DFT results

Calculations on TaW3 in P2/m with r2SCAN+D3(BJ)-ATM yield an average volume per atom of 16.2 A^3/atom.

With DFT-PBEsol, we obtain for CaMgTe2 in P4/mmm an average volume per atom of 28.7 A^3/atom.

With OFR2, we obtain for HfCu4Zn in F-43m an average volume per atom of 13.2 A^3/atom.

Calculations on delta-NbNi3 (+0.8% equibiaxial strain in (010)) with DFT-PBEsol yield an average volume per atom of 12.0 A^3/atom. In the lab, unstrained NbNi3 (Pmmn) shows a volume of 12.44 Å³/atom (diffraction).

Calculations on Na2TeBr6 in Fm-3m with DFT-r2SCAN yield an average volume per atom of 33.4 A^3/atom.

Calculations on layered LiCoO2 (+1.2% [1-100] uniaxial strain) with r2SCAN+rVV10 yield an average volume per atom of 7.9 A^3/atom. When unstrained LiCoO2 (R-3m) is measured, the volume is 8.06 Å³/atom (diffraction).

With DFT-PBEsol, we obtain for SnSi2 in I4_1/amd an average volume per atom of 24.4 A^3/atom.

Calculations on W2AlC in P6_3/mmc with DFT-HSE06 yield an average volume per atom of 13.1 A^3/atom.

Calculations on MoSeTe in P-3m1 with rVV10 yield an average volume per atom of 23.8 A^3/atom.

Calculations on SrNi2As2 in I4/mmm with optB88-vdW yield an average volume per atom of 18.5 A^3/atom.

With DFT-r2SCAN, we obtain for Mg2LaAgF8 in I4/mmm an average volume per atom of 12.7 A^3/atom.

Calculations on SbInO3 in R3c with vdW-DF yield an average volume per atom of 15.9 A^3/atom.